Computed values

Q: What does PET-OMat-S (machine-learned potential) give for Mn2B3 (P6_3/mmc)?
A: The cell volume per atom is 8 Å³/atom.

Q: What does HSE06 hybrid DFT give for Li2RhGa (F-43m) (-1.2% biaxial strain in the (001) plane)?
A: The cell volume per atom is 13 Å³/atom.
Experimentally, unstrained Li2RhGa (F-43m) has a volume of 13.72 Å³/atom (diffraction).

Q: What does DFT (PBEsol) give for V2Cu (Fmmm) (+2.4% biaxial strain in the (001) plane)?
A: The cell volume per atom is 13 Å³/atom.

Task: estimate the r2SCAN meta-GGA result for TiSi2O6 (C2).
Answer: cell volume per atom 14 Å³/atom

Q: What does r2SCAN meta-GGA give for ordered ScSi0.25Ge0.75 (Cm)?
A: The cell volume per atom is 19 Å³/atom.

Q: What does DFT (PBEsol) give for LaCuO3 (R-3c)?
A: The cell volume per atom is 11 Å³/atom.
When LaCuO3 (R-3c) is measured, the volume is 11.54 Å³/atom (diffraction).

Q: What does DFT (PBEsol) give for MgHg2Te3 (Imm2)?
A: The cell volume per atom is 34 Å³/atom.

Task: estimate the DFT (PBEsol) result for Ba2PbZr3O9 (C2) (+3.6% biaxial strain in the (100) plane).
Answer: cell volume per atom 15 Å³/atom

Q: What does r2SCAN meta-GGA give for Y4Ge3 (I-43d) (at 1.5 GPa)?
A: The cell volume per atom is 24 Å³/atom.

Q: What does DFT (PBEsol) give for trirutile MgTa2O6 (+1.5% uniaxial strain along [110])?
A: The cell volume per atom is 12 Å³/atom.
When unstrained MgTa2O6 (P42/mnm) is measured, the volume is 11.38 Å³/atom (diffraction).

Q: What does DFT (PBEsol) give for Ga4AlN2P3 (R3m) (at 10 GPa)?
A: The cell volume per atom is 15 Å³/atom.

Task: estimate the DFT (PBEsol) result for Zr2CoIn8 (P4/mmm).
Answer: cell volume per atom 21 Å³/atom

Q: What does DFT (PBEsol) give for Gd3S2F4 (I4/mmm) (-1.5% uniaxial strain along [001])?
A: The cell volume per atom is 16 Å³/atom.

Task: estimate the HSE06 hybrid DFT result for CsRbCu4Cl4I2 (Pm).
Answer: cell volume per atom 30 Å³/atom

Task: estimate the r2SCAN meta-GGA result for Ta4Al23 (P63/mmc).
Answer: cell volume per atom 17 Å³/atom

Q: What does r2SCAN meta-GGA give for Fe4CoAl2 (R-3m) (at 6 GPa) (remark: doubtful)?
A: The cell volume per atom is 12 Å³/atom.

Q: What does r2SCAN meta-GGA give for ordered PbS0.25Te0.75 (P4/mmm)?
A: The cell volume per atom is 33 Å³/atom.

Task: estimate the rSCAN result for BiTe (F-43m).
Answer: cell volume per atom 47 Å³/atom
Experiment gives BiTe (P-3m1) a volume of 33.94 Å³/atom (diffraction).

Task: estimate the SevenNet-l3i5 (machine-learned potential) result for Sr2RhCdN (P4/mmm) (+2% uniaxial strain along [001]).
Answer: cell volume per atom 24 Å³/atom

Task: estimate the HSE06+D3 result for InS (P63/mmc) (at 8 GPa).
Answer: cell volume per atom 23 Å³/atom
In the lab, InS (Pnnm) at ambient pressure shows a volume of 23.29 Å³/atom (diffraction).

Task: estimate the r2SCAN meta-GGA result for K3Mg2F7 (I4/mmm) (-3% biaxial strain in the (001) plane).
Answer: cell volume per atom 13 Å³/atom

Task: estimate the r2SCAN meta-GGA result for MgBi2O4 (C2/m) (at 3 GPa).
Answer: cell volume per atom 14 Å³/atom

Q: What does DFT (PBEsol) give for CsMg2I5 (C2)?
A: The cell volume per atom is 43 Å³/atom.

Task: estimate the HSE06 hybrid DFT result for K2LiGaF6 (Fm-3m).
Answer: cell volume per atom 13 Å³/atom